First-principles data

## Ca3MgSi6 (Pm)
DFT-r2SCAN results
formation energy per atom: -0.13 eV atom⁻¹

## InYZn (P-62m, No. 189)
r²SCAN+rVV10 results
electronic DOS in a window of about ±0.2 eV centered on the Fermi energy: 0.361 states/eV per atom

## S (Pnnm), at 4.5 GPa
r²SCAN+D3(BJ) results
a: 4.165 Å
b-axis length: 8.814 Å
lattice parameter c: 13.60 Å
D_calc: 2.560 g cm⁻³
mean distance to the closest neighbouring atom: 2.036 Å
shortest S–X distance (X in the first shell): 2.033 Å
measured: S (Pnnm): a = 4.725, b = 9.104, c = 14.532 Å (diffraction, on the paper's own axes); S (cyclododecasulfur (S12), orthorhombic, Pnnm) at ambient pressure: density = 2.02 g/cm³ (single crystal, X-ray)

## Pb4SnSe2Te3 (R-3m), +0.75% biaxial strain in the (0001) plane
DFT-r2SCAN results
atomic volume: 32.4 A^3/atom

## AlCu₅ (P2/m, No. 10)
EAM (force field) results
atomic volume: 12.6 A^3/atom

## C₆H₈P₂ (P2₁/c, No. 14)
DD-r²SCANH results
calculated smallest direct gap: 2.849 eV

## KTe3 (C2/m)
vdW-DF-cx results
remark: doubtful: it includes the strain energy of another functional's geometry
formation energy per atom: -0.40 eV atom⁻¹

## C₆H₁₈Si₂Se (C2/c, No. 15)
r²SCAN+D3(BJ) results
formation energy per atom: -0.28 eV atom⁻¹

## Ru₂Ni₆Si₃Ge (Pm, No. 6), biaxially strained by -1% in the (100) plane
DFT-r2SCAN results
atomic volume: 11.6 A^3/atom

## boron subarsenide (B₆As)
MS2 results
hole effective mass mh* harmonically averaged over directions: 0.579 m_0

## SrTaNiAs2 (I-4m2)
DFT (LDA) results
formation energy per atom: -0.66 eV atom⁻¹

## Li₂Ta₂SeTe₃ (P3m1, No. 156)
DD-r²SCANH results
calculated band gap Eg: 0.95 eV

## PbSi₂C₂ (R3m, No. 160)
rev-vdW-DF2 results
formation energy per atom: 0.49 eV atom⁻¹

## ZnHfO₃ (R3c, No. 161)
DFT-PBEsol results
Voigt–Reuss–Hill shear modulus: 79.19 GPa
Hill Young's modulus EH: 208.4 GPa
elastic stiffness coefficient c11: 314.2 GPa
elastic stiffness coefficient c12: 153.6 GPa
elastic stiffness coefficient c13: 128.8 GPa

## Sr₂PbO₄ (strontium orthoplumbate) (P2₁/c, No. 14)
DFT-HSE06 results
calculated band gap Eg: 3.11 eV
measured: Sr2PbO4 (orthorhombic Pbam): band gap = 1.75 eV (powder, 300 K, UV-Vis diffuse reflectance)

## PtSeO₄ (Cmcm, No. 63), under 5 GPa pressure
DFT-PBEsol results
conduction-band effective mass: 0.52 m_0